When Nb at the Mo position (NbMo) in a sheet of zirconium molybdate (25% Nb) is calculated with LAK (remark: doubtful), the ionization potential is 8.69 eV.
We ran DFT (PBEsol) on perovskite sodium zinc fluoride and found that its V/N is 11.7 Å3/atom. Experiment gives it a volume of 11.72 Å³/atom (293 K, diffraction).
When the (100) surface of PtHgPb4 [I422] (11.3 Å film) is calculated with revPBE (remark: doubtful: it includes the strain energy of another functional's geometry), the surface energy per unit area is 0.27 J m⁻².
When trigonal GeSi5 (11-20) [P3m1, No. 156] (7.7 Å film, hydrogen-capped) is calculated with HSE06@PBE, the calculated Eg (direct) is 1.846 eV.
We ran HSE06 hybrid DFT on rhombohedral ordered MgS0.25Se0.75 [R3m, No. 160] and found that its calculated energy gap is 3.81 eV.
When Sr4Sc2TaNbO12 [I4/mmm] is calculated with DFT (PBE) (remark: doubtful: it includes the strain energy of another functional's geometry), the formation energy is -3.11 eV atom⁻¹.
We ran HSE06@PBE on trigonal AlGa2Sb3 (11-20) [P3m1, No. 156] (4.4 Å film) and found that its conduction band minimum below the vacuum level is 3.53 eV.
We ran DFT-LDA on monoclinic As4KRbRe4 [C2/m, No. 12] and found that its calculated energy gap is 0.00 eV.
When rutile zinc fluoride [P4_2/mnm, No. 136] is calculated with r2SCAN meta-GGA, the maximum phonon frequency at Γ (simulation cell) is 521.1 cm⁻¹.
When neutral interstitial C (C_i) in trigonal CSi3 [P3m1, No. 156] (36-atom cell, Si-rich) is calculated with r2SCAN meta-GGA, the E_f is 0.05 eV.
We ran DFT (PBEsol) on rhombohedral lithium bismuthate (11-20) [R-3c, No. 167] (8.1 Å film) and found that its surface energy per unit area is 1.17 J m⁻².
When Ba substituting for K in rock-salt KCl [Fm-3m] (1 in 16) is calculated with WC, the calculated width of the largest electronic gap close to EF is 4.871 eV and the calculated electronic gap between occupied and empty levels is 0.000 eV. Measurements on undoped KCl (rocksalt, Fm-3m) find a band gap of 8.4 eV.